First-principles data

Sr4Ca4Sn3Ge [Pm] | PET-OMat-S (machine-learned potential) | transverse speed of sound in a polycrystal: 2.170 km/s | elastic Debye temperature: 220.6 K
Al2InSb3(100) slab [I-4m2, No. 119], thickness t = 4.4 Å | r2SCAN+D4 | ionization potential: 5.18 eV
NbMoC2 [P-3m1], neutral Nb vacancy, 36-atom cell, from the pure elements | r2SCAN+rVV10 (remark: doubtful: it includes the strain energy of another functional's geometry) | formation energy: 4.54 eV
WSe2 [P63/mmc], neutral W vacancy, under -1.2% of biaxial strain in the (0001) plane, 24-atom cell | LDA | net spin moment of the cell: 0.000 μB | largest spin moment on one atom: 0.000 μB
wurtzite CdTe | HSE06@PBE | computed smallest direct gap: 1.484 eV [measured: CdTe (wurtzite, P63mc): band gap 1.53 eV (nanostructure, micro-photoluminescence)]
ScNiSi [Pnma], (010) surface, 4.0 Å film | GGA-PBE | mean distance to the nearest neighbour: 2.384 Å | distance between the film's outermost nuclei: 1.938 Å | shortest distance between two atoms: 2.304 Å
orthorhombic Br3CsPb(010) slab, thickness t = 9.3 Å | PBEsol+D3 | surface energy: 0.33 J/m2
CdCl2 [R-3m, No. 166], two-dimensional crystal, 2L | LDA | ionization potential: 7.96 eV
KLi4O5Ta [P-1, No. 2] | mBJ | computed band gap: 6.24 eV
rock-salt LuBi [Fm-3m], (001) surface, 15.3 Å film | LDA | density of states within about 0.2 eV of the Fermi level: 0.154 states/eV per atom
CuPt-type GaInP2(11-20) slab, thickness t = 6.1 Å | LDA | computed band gap: 0.55 eV [measured: bulk Ga0.5In0.5P (CuPt-ordered, R3m): band gap 1.85 eV (298 K, ordered alloy, smallest gap observed)]
GeS2Se2Sn [Pm, No. 6], two-dimensional crystal, 2L | GGA-PBEsol (remark: doubtful) | electron affinity: 6.00 eV
Ge2HfPt(100) slab [Pmn2_1, No. 31], thickness t = 7.7 Å | GGA-PBEsol | work function: 4.44 eV
Ra, (110) film, about 11 Å thick, with Hf for the outermost Ra | r²SCAN | work function: 3.53 eV
N5Ta4 [I4/m, No. 87], O(N) defect (5-fold site), substitution level 1/20 | GGA-PBEsol | lattice constant a: 6.824 Å | lattice constant c: 4.264 Å | mean distance from the doped site to its 5 nearest neighbours: 2.240 Å | change in volume per atom: 0.196 %
BiSbSeTe2 [C2/m, No. 12] | PET-OMat-S+D3(BJ) (machine-learned potential) (remark: without LO-TO splitting) | highest zone-center phonon: 167 cm-1
2H-GaS, two-dimensional crystal, 3L | HSE06@PBE | ionization potential: 6.33 eV [measured: GaS (P63/mmc): ionisation energy 6.5 eV (ultraviolet photoemission in ultrahigh vacuum)]
BrIIn2 [Amm2, No. 38] | rev-vdW-DF2 | volume: 34.8 Å³/atom
Al2B6Fe [C2/m, No. 12], neutral B(Al) defect, supercell of 27 atoms | GGA-PBEsol (remark: doubtful) | net spin moment of the cell: 5.821 μB
C16 NiZr2 [I4/mcm, No. 140] | GGA-PBE | density of states within about 0.4 eV of the Fermi level: 1.172 states/eV per atom
GeSi7 [P-43m, No. 215] | r²SCAN | shear modulus (Hill average): 66.81 GPa | Young's modulus (Hill average): 161.9 GPa | energy of mixing from Si and Ge in the Fd-3m structure: 6.407 meV/atom | Poisson's ratio (Hill average): 0.212 | Vickers hardness (empirical estimate): 10.09 GPa | longitudinal speed of sound in a polycrystal: 8.191 km/s
In2GaAlO6 [P-6m2], neutral Ga-on-In antisite, 30-atom cell | GGA-PBE | mean outward shift of the defect site's first shell of neighbours: -0.130 Å | largest shift of a host atom: 0.131 Å
MnP-type GePd(010) slab, thickness t = 5.4 Å | r²SCAN | density of states within about 0.4 eV of the Fermi level: 0.420 states/eV per atom
AlInNSb [P3m1, No. 156] | SevenNet-l3i5 (machine-learned potential) | volume: 22.5 Å³/atom